| Compound | Symmetry | lab value | Functional | Result |
|---|---|---|---|---|
| PbSnCl6 | R-3 | - | r2SCAN+rVV10 shifted to the HSE06 gap | photon energy at which the direct absorption coefficient reaches 1 μm⁻¹ 3.74 eV; computed energy difference ΔE (absorption onset minus band gap) 0.19 eV; photon energy at which the direct absorption coefficient reaches 10 μm⁻¹ 3.76 eV; α at 589 nm (direct transitions only) 0.00 per μm; maximum theoretical PV efficiency for a 0.5-micrometer-thick absorber (direct absorption only) 0.4 % |
| BaIr2F12 | P-1 | - | r2SCAN+rVV10 | Ir-projected spin moment magnitude from a calculation with spin-orbit coupling 0.74 μ_B |
| Rh3Al | P63/mmc | - | DFT (r2SCAN) | computed energy band gap 0.00 eV |
| ZrCo5Zn7 | Imm2 | - | DFT (r2SCAN) | Zr 4d contribution to N(EF) in states per eV per Zr atom 0.89; Co 3d contribution to N(EF) in states per eV per Co atom 0.66; Zn 3d contribution to N(EF) in states per eV per Zn atom 0.011 |
| ordered CsI0.5Br3.5 | I4/mmm | - | r2SCAN+rVV10 | electron effective mass mn* (density of states) 3.1 m_0; conduction band effective density of states Nc at 300 K 1.4e+20 cm^-3; CB1–CB2 separation 0.14 eV; hole effective mass mp* 0.45 m_0; hole DOS effective mass 3.5 m_0; valence-band effective DOS at 300 K 1.7e+20 cm^-3 |
| Cu2MnTe2 | F-43m | - | DFT (r2SCAN) | E_hull 39 meV per atom; E_coh per atom 3.36 eV atom⁻¹; crystal density 6.66 g/cm³; formation energy with SOC -0.239 eV atom⁻¹ |
| YZrZn10 | Pmmm | - | DFT (r2SCAN) | reflectance at 450 nm 53 %; reflectance at 550 nm 51 %; reflectance at 633 nm 51 %; reflectance at 650 nm 51 % |
| Mg3PoO6 | R-3 | - | r2SCAN shifted to the HSE06 gap | refractive index perpendicular to the c axis at 589 nm 2.00; refractive index nc at 589 nm 1.98 |
| RbTl2InBr6 | R-3 | - | r2SCAN with spin–orbit coupling | valence-band spin-splitting energy 0.00 meV; α (VB spin splitting) 0.00 eV Å; spin splitting ΔCB 0.00 meV; k-linear conduction-band spin-splitting coefficient 0.00 eV Å |
| AuScS2 | C2/c | - | r2SCAN shifted to the HSE06 gap | n∞ 2.72; high-frequency relative permittivity 7.38; index of refraction n for 589 nm light 3.04; zero-frequency electronic birefringence Δn(0) 0.272; birefringence (λ = 589 nm) 0.354; photon energy at which the direct absorption coefficient reaches 1 μm⁻¹ 2.55 eV |
| CoPd2Al8 | C2/m | - | DFT (r2SCAN) | Fermi-level density of states 0.26 per eV per atom |
| Hf6ON | P-31c | - | DFT (r2SCAN) | electron occupation of the 5d subshell per hafnium atom 2.8; occupied Hf 5d band centre relative to EF -1.97 eV; electron occupation of the 2p subshell per oxygen atom 4.8; occupied O 2p band centre relative to EF -7.43 eV; electron occupation of the 2p subshell per nitrogen atom 4.1; occupied N 2p band centre relative to EF -5.36 eV |
| LaRhAs2 | R-3m | - | DFT (r2SCAN) | CIELAB lightness L* 75; CIE a* 1; CIELAB b* 4; C* 4 |
| Sr2Ni4InGe3 | P-4m2 | - | DFT (r2SCAN) | interband imaginary permittivity ε″ at 0.5 eV 72; interband imaginary permittivity ε″ at 0.75 eV 49; interband imaginary permittivity ε″ at 1 eV 30; interband imaginary permittivity ε″ at 1.25 eV 22; interband imaginary permittivity ε″ at 1.5 eV 16; interband imaginary permittivity ε″ at 2 eV 11 |
| ordered Sc2CTe0.5S0.5 | P-6m2 | - | DFT (r2SCAN) | modulus of elasticity in shear 80.2 GPa; E 197 GPa; Poisson ratio (ν) 0.23; crystal density 4.51 g/cm³; bulk modulus B 119 GPa; elastic anisotropy index Aᵁ 0.00 |
| CsPCl4 | C2/m | - | r2SCAN+rVV10 shifted to the HSE06 gap | 589 nm refractive index along an indicatrix axis inclined at 18° to a 1.73; refractive index at 589 nm for light polarized along b 1.82; index of refraction at 589 nm for light polarized 38° from the c-axis 1.82 |
| Y3PtAu2In3 | P-62m | - | DFT (r2SCAN) | volume per atom 22.4 A^3/atom |
| PrCu3Ru4O12 | Im-3 | - | r2SCAN+U | formation energy per atom -1.44 eV atom⁻¹ |
| BaAu2SnGe | P4/nmm | - | DFT (r2SCAN) | free-carrier plasma energy without interband screening 4.71 eV; smallest eigenvalue of the unscreened plasma frequency tensor 2.78 eV; lowest plasmon energy ħω_pl 11.15 eV; plasmonic FOM (−Re ε/Im ε) at 633 nm 0.28; solar-weighted absorptance of an optically thick sample 39 %; visible light transmittance of a 10 nm film 32 % |
| Ti4Ir2O | Fd-3m | bulk modulus 251.8 GPa | DFT (r2SCAN) | logarithmic volume derivative of the magnetic moment 3.53; bulk modulus B 221 GPa |
| Ca2CoIrN2 | Pmmm | - | DFT (r2SCAN) | magnetic moment per atom 0.00 Bohr magnetons per atom |
| SmRh3 | P63/mmc | - | DFT (r2SCAN) | average partial charge on samarium by Bader partitioning 1.57 e; average partial charge on rhodium by Bader partitioning -0.52 e |
| Ba2Mn2F11 | P32 | - | r2SCAN+U | valence-band effective DOS at 300 K 6.1e+20 cm^-3; splitting between the top valence band and the next same-spin band 0.00 eV; ΔE to VB top of opposite spin 0.67 eV |
| K2Co2F7 | Ama2 | - | r2SCAN+U | splitting between the top valence band and the next same-spin band 0.00 eV |